DFT results

Calculations on ordered Ge$_{0.25}$Si$_{0.75}$ (#115) with DFT (PBEsol) yield a cell parameter a of 3.889 angstrom and a c of 5.490 angstrom.
With DFT (PBEsol), we obtain for tantalum incorporated on the rhenium sublattice ($\mathrm{Ta_{Re}}$) in IrLi$_2$O$_6$Re (#146) (1 out of 4) a cell parameter a of 5.070 angstrom, a c of 13.39 angstrom, an average of the 6 shortest interatomic distances from the doping site of 1.969 angstrom and a per-atom volume change ΔV/V$_0$ of 0.933 %.
In the lab, Cu2GeS3 (Cc) shows a = 6.439, b = 11.307, c = 6.42 Å (polycrystal, powder XRD, on the paper's own axes) and a density of 4.36 g/cm³. Calculations on monoclinic Cu$_2$GeS$_3$ (#9) with DFT (PBEsol) yield a cell parameter a of 6.402 angstrom, a b of 11.16 angstrom, a c of 6.435 angstrom, a ρ$_{calc}$ of 4.527 g/cm3, a nearest-neighbor distance averaged over all atoms of 2.247 angstrom and a β (conventional cell) of 109.2 °.
With PBE+D3(BJ), we obtain for I substituting for S (site 1 of 7) in W4S7Se (P3m1) (1 in 28) a cell parameter a of 3.174 angstrom, a c of 24.73 angstrom, an average of the 3 shortest interatomic distances from the doping site of 2.794 angstrom and a per-atom volume change ΔV/V$_0$ of 1.608 %.
With DFT (PBEsol), we obtain for carbon incorporated on the nitrogen sublattice ($\mathrm{C_{N}}$) (site 2 of 3) in ordered Sc$_{0.75}$Al$_{0.25}$N (#47) (+0.75% biaxial strain in the (100) plane (cubic {110}), 1 in 16 substituted) a cell parameter a of 3.096 angstrom, a b of 4.450 angstrom, a c of 6.210 angstrom, an average of the 6 shortest interatomic distances from the doping site of 2.186 angstrom and a per-atom volume change ΔV/V$_0$ of 0.420 %.
With DFT (PBE), we obtain for CuS$_3$Sc$_3$Se$_2$ (#189) a cell parameter a of 8.648 angstrom, a c of 4.130 angstrom, a ρ$_{calc}$ of 2.809 g/cm3, a nearest-neighbor distance averaged over all atoms of 2.371 angstrom and an average distance from Se to its 3 nearest neighbors of 2.642 angstrom.
As measured, HfS2 (P-3m1) has a = 3.63 Å (1T) and a density of 6.03 g/cm³. Calculations on 1T-HfS2 (P-3m1) with PBE+D3(BJ) yield a cell parameter a of 3.598 angstrom, a c of 5.756 angstrom, a ρ$_{calc}$ of 6.243 g/cm3, a nearest-neighbor distance averaged over all atoms of 2.536 angstrom and an average interlayer spacing of 5.756 angstrom.
Calculations on nitrogen incorporated on the carbon sublattice ($\mathrm{N_{C}}$) (site 4 of 4) in ordered Ge$_{0.5}$SiSn$_{0.5}$C (#156) (1 out of 12) with DFT (r2SCAN) yield a cell parameter a of 3.506 angstrom, a c of 17.58 angstrom, a mean distance between the dopant and the closest atom of 1.814 angstrom and a per-atom volume change ΔV/V$_0$ of 0.113 %.
Calculations on SnSi3 (R3) with DFT (PBE) yield a cell parameter a of 7.018 angstrom and a c of 20.06 angstrom.
With DFT (PBE), we obtain for La substituting for Ca in C15 CaAl2 (Fd-3m) (12.5% La) a cell parameter a of 8.028 angstrom, an average of the 16 shortest interatomic distances from the doping site of 3.370 angstrom and a per-atom volume change ΔV/V$_0$ of 0.633 %.
Measurements on Ba4O10PtTi2 (Cmce) find a = 5.77, b = 13.33, c = 13.09 Å (on the paper's own axes). Calculations on Ba$_4$O$_{10}$PtTi$_2$ (#64) with DFT (PBEsol) yield a cell parameter a of 5.743 angstrom, a b of 13.27 angstrom and a c of 13.05 angstrom.
Calculations on BaCCd$_2$Se (#156) (with -1% equibiaxial strain parallel to (0001) in the ordered crystal's frame) with DFT (PBE) yield a cell parameter a of 4.233 angstrom and a c of 7.792 angstrom.
Calculations on antimony incorporated on the selenium sublattice ($\mathrm{Sb_{Se}}$) (next to 3 Nb) in NbS$_2$Se$_2$W (#156) (dopant: Sb, 12.5%) with PBE+D3(BJ) yield a cell parameter a of 3.246 angstrom, a c of 12.67 angstrom, an average of the 3 shortest interatomic distances from the doping site of 2.953 angstrom and a per-atom volume change ΔV/V$_0$ of 0.464 %.
With DFT (PBEsol), we obtain for ordered AlP$_{0.4}$As$_{0.6}$ (#8) a cell parameter a of 13.13 angstrom, a b of 3.961 angstrom, a c of 9.697 angstrom, a ρ$_{calc}$ of 3.191 g/cm3, a nearest-neighbor distance averaged over all atoms of 2.399 angstrom and a β (conventional cell) of 119.5 °.
With DFT (PBEsol), we obtain for RuNiSi2 (P21) a cell parameter a of 4.556 angstrom, a b of 4.599 angstrom, a c of 4.558 angstrom, a ρ$_{calc}$ of 7.509 g/cm3, a nearest-neighbor distance averaged over all atoms of 2.367 angstrom and a β (conventional cell) of 90.01 °.
Calculations on arsenic incorporated on the antimony sublattice ($\mathrm{As_{Sb}}$) in F$_{10}$NaSb$_3$ (#173) (1 out of 6) with DFT (PBE) yield a cell parameter a of 8.399 angstrom, a c of 8.138 angstrom, an average of the 3 shortest interatomic distances from the doping site of 1.790 angstrom and a per-atom volume change ΔV/V$_0$ of 0.578 %.